First-principles data

We ran r2SCAN+rVV10 on Li<sub>4</sub>MnZr<sub>2</sub>I<sub>12</sub> in P-31m and found that its V/N is 32.1 Å³/atom.
In experiments on Na4Al3Si3O12Cl (P-43n), the volume is 15.25 Å³/atom (diffraction). When chlorosodalite (Na<sub>4</sub>Al<sub>3</sub>Si<sub>3</sub>O<sub>12</sub>Cl) is calculated with DFT (r2SCAN), the V/N is 15.2 Å³/atom.